Calculated properties

With r2SCAN meta-GGA, we obtain for V2MoTiN4 (space group P-6m2) (constrained to the V2MoCrN4 lattice) an elastic stiffness coefficient c33 of 872.5 GPa, an elastic stiffness coefficient c44 of 264.4 GPa, a νH of 0.254, a longitudinal sound velocity vl (polycrystalline) of 10.07 km/s, a transverse sound velocity vt of the polycrystalline aggregate of 5.785 km/s and a θD from the mean sound velocity of 926.4 K.
Calculations on Pt3Ni4 (space group Immm) ((010)-layered antiferromagnetic order) with DFT (PBEsol) yield a magnetic moment of 0.00 μB/atom.
Calculations on ReSnTeS2Se (space group Cm) with r2SCAN meta-GGA yield a density of states within about 0.4 eV of the Fermi energy of 0.370 states/eV per atom.
Calculations on Na3NiO2 (space group P42/mnm) (spins alternating (001) planes) with HSE06 hybrid DFT (remark: doubtful: it includes the strain energy of another functional's geometry) yield an E − E(FM start) of 0.18 meV per Ni atom.
Calculations on Hf2ZrTi3Ge2Si (space group Amm2) with MACE-MPA-0 (machine-learned potential) (remark: without LO-TO splitting) yield a top zone-centre optical mode of 398 cm^-1.
With HSE06+D3, we obtain for In2Ga4Te5Se (space group Cm) a volume per atom of 31.7 Å^3/atom.
Calculations on C2H5N3O3 (space group Cc) (at 2 GPa) with rVV10 yield a volume per atom of 7.7 Å^3/atom. In experiments on C2H5N3O3 (Cc) at ambient pressure, the volume is 8.42 Å³/atom (77 K, diffraction).
Calculations on BaTiS3 (space group Pm-3m) with DFT (PBEsol) yield a formation energy from the elements of -1.73 eV/atom.
Calculations on Hf2MnNi3 (space group R-3m) (AFM ↑↑↓↓) with DFT-LDA yield a magnetic moment of 0.00 μB/atom.
Calculations on MnRh2WO8 (space group Cmmm) (biaxial ε∥ = -1.2%, (100) plane) with HSE06 hybrid DFT yield a magnetic moment of 0.26 μB/atom.
Calculations on K2UO4 (space group I4/mmm) (biaxial ε∥ = +3%, (100) plane) with optB86b-vdW yield a calculated band gap of 2.00 eV.
With r2SCAN meta-GGA, we obtain for CsCl-type SnTe (at 4 GPa) a volume per atom of 27.0 Å^3/atom. As measured, SnTe (Fm-3m) at ambient pressure has a volume of 31.45 Å³/atom (diffraction).
With HSE06+BSE, we obtain for CdAl2O4 (space group Imma) a refractive index at 589 nm including excitonic effects of 1.895.
With DFT (PBEsol), we obtain for CrMoAs2 (space group Pmc21) (at 8 GPa) a volume per atom of 14.1 Å^3/atom.
Calculations on Sn3S (space group P6322) with mBEEF yield a volume per atom of 27.3 Å^3/atom.
Calculations on In6N5As (space group P31m) with DFT (PBEsol) yield a volume per atom of 17.1 Å^3/atom.
Calculations on ordered ZnS0.25Se0.75 (space group Pm) with CAM-B3LYP (remark: doubtful: it includes the strain energy of another functional's geometry) yield an energy difference ΔE with respect to the Pmn21 ordered configuration of 3.180 meV per atom.
With PET-MAD-S 1.6 (machine-learned potential), we obtain for BaRuPF (space group P4/nmm) (+2% [100] uniaxial strain, lateral dimensions fixed) a strain energy per atom of 3.431 meV per atom and a uniaxial stress (tension positive) of 2.808 GPa.
Calculations on Ba6Bi3N2 (space group I4/mmm) (+2% [110] uniaxial strain, lateral dimensions fixed) with PET-MAD-S 1.6 (machine-learned potential) yield a strain energy per atom of 2.515 meV per atom and a uniaxial stress (tension positive) of 1.067 GPa.
Calculations on Ta2CrMo (space group P4/mmm) with RPA@r²SCAN yield a formation energy from the elements of -0.09 eV/atom.
With HISS, we obtain for Fe4PdPtB4 (space group P4/m) (spin polarization neglected) a density of states within about 0.4 eV of the Fermi energy of 0.290 states/eV per atom.
With WC, we obtain for YPd4Cu2Si (space group R-3m) a density of states within about 0.2 eV of the Fermi energy of 0.471 states/eV per atom.
With SevenNet-0 (machine-learned potential), we obtain for Nb2Cr4Mo3 (space group P-3m1) an elastic stiffness coefficient c44 of 37.88 GPa, a νH of 0.462, a longitudinal sound velocity vl (polycrystalline) of 5.431 km/s, a transverse sound velocity vt of the polycrystalline aggregate of 1.451 km/s and a θD from the mean sound velocity of 202.3 K.
With optB86b-vdW+SOC, we obtain for tetragonal MnRh2Sb a density of states within about 0.2 eV of the Fermi energy of 0.363 states/eV per atom, a largest atomic spin magnetic moment of 3.557 μ_B and a maximum absolute site-resolved orbital moment m_orb of 0.037 μ_B.
With DFT (PBEsol), we obtain for perovskite KNiF3 (space group Pm-3m) (+1.5% biaxial strain in the (001) plane) a volume per atom of 12.8 Å^3/atom.
Calculations on HfZrTiRuN4 (space group P2/m) with DFT (PBEsol) yield a density of states within about 0.2 eV of the Fermi energy of 0.669 states/eV per atom.
Calculations on CoNiAg (space group P3m1) with EAM (force field) yield a bulk modulus of 135 GPa.
With DFT-LDA, we obtain for Cr3Ge (space group Fm-3m) (+1% biaxial strain in the (111) plane, other dimensions held) (remark: doubtful) a strain energy per atom of 4.253 meV per atom and an average in-plane stress (σxx + σyy)/2 (tensile > 0) of 5.753 GPa.
With rVV10, we obtain for C5FeO5 (space group C2/c) (at 1.5 GPa) (remark: without LO-TO splitting) a top zone-centre optical mode of 2080 cm^-1. Experiment gives C5FeO5 (C2/c) at ambient pressure a highest zone-centre phonon of 2116 cm⁻¹ (120 K, Raman spectroscopy).
Calculations on NiAg3O6 (space group Cmmm) with HSE06 hybrid DFT yield a density of states within about 0.2 eV of the Fermi energy of 0.312 states/eV per atom.
With HISS, we obtain for PdFe2CoNi (space group P4mm) a density of states within about 0.2 eV of the Fermi energy of 0.226 states/eV per atom, a spin polarization around the Fermi energy of -18.45 % and a largest atomic spin magnetic moment of 3.451 μ_B.
Calculations on Y2CoMoO6 (space group R-3) with r²SCAN-L (remark: not the ground state) yield a magnetic moment of 0.30 μB/atom.